Q: What does DFT (PBEsol) give for LuMgNO [P4/mmm, no. 123] (+1% (110) biaxial strain)?
A: The ΔE vs. the undeformed cell is 2.795 meV per atom and the average of the two in-plane principal stresses (tension taken as positive) is 3.716 GPa.

Q: What does r²SCAN+D3(BJ)-ATM give for AgAs₂AuCs₄ [C2/m, no. 12]?
A: The minimum optical phonon frequency ω_min at the Γ point (imaginary modes negative) is 37.90 1/cm.

Task: estimate the HSE06 hybrid DFT result for MgO₂V [C2/m, no. 12] (-1% strain applied along the [100] axis).
Answer: unit-cell parameter a 5.047 Å, b lattice parameter 3.029 Å, lattice constant c 5.281 Å, density 4.668 g/cm3, mean nearest-neighbor separation 2.080 Å and d_min(Mg–first shell) 2.057 Å

Q: What does r2SCAN meta-GGA give for BaGa₃Rh [I4mm, no. 107]?
A: The unit-cell parameter a is 4.495 Å, the lattice constant c is 10.67 Å, the density is 6.922 g/cm3 and the mean nearest-neighbor separation is 2.703 Å.

Task: estimate the DFT (PBEsol) result for CuPS₃ [P4₂/mnm, no. 136] (+1.2% strain applied along the [001] axis) (remark: doubtful).
Answer: average high-frequency dielectric constant 7.625 and static refractive index n(0) averaged over directions 2.761

Q: What does MACE-MPA-0 (machine-learned potential) give for In₃Sc₂Se₆Y [C2/m, no. 12]?
A: The cell volume per atom is 26.9 Å³/atom.

Q: What does v2-sregTM give for MgRhZn [Amm2, no. 38] (biaxially strained by +3% in the (100) plane, cell otherwise fixed)?
A: The electronic density of states near the Fermi level (within about 0.2 eV) is 0.269 states/eV per atom.

Task: estimate the DFT (PBEsol) result for CuMgRbSe₂ [Cmme, no. 67].
Answer: ε(0) 10.4

Q: What does HSE06 hybrid DFT give for Ba2CdWO6 [I4/m] (at 6 GPa) (remark: without LO-TO splitting)?
A: The ω_max(Γ) is 882 1/cm.
Measurements on Ba2CdWO6 (Fm-3m) at ambient pressure find a highest zone-centre phonon of 845 cm⁻¹ (powder, Raman).

Q: What does DFT-LDA give for PdSn [Cmcm, no. 63]?
A: The cell volume per atom is 18.4 Å³/atom.
In experiments on PdSn (Pnma), the volume is 18.74 Å³/atom (diffraction).

Q: What does PET-OMat-S (machine-learned potential) give for AlFe [Imma, no. 74] (+3% (001) biaxial strain) (remark: without LO-TO splitting)?
A: The ω_max(Γ) is 370 1/cm.

Q: What does r2SCAN meta-GGA give for MgPb2As2 [C2/m]?
A: The cell volume per atom is 27.0 Å³/atom.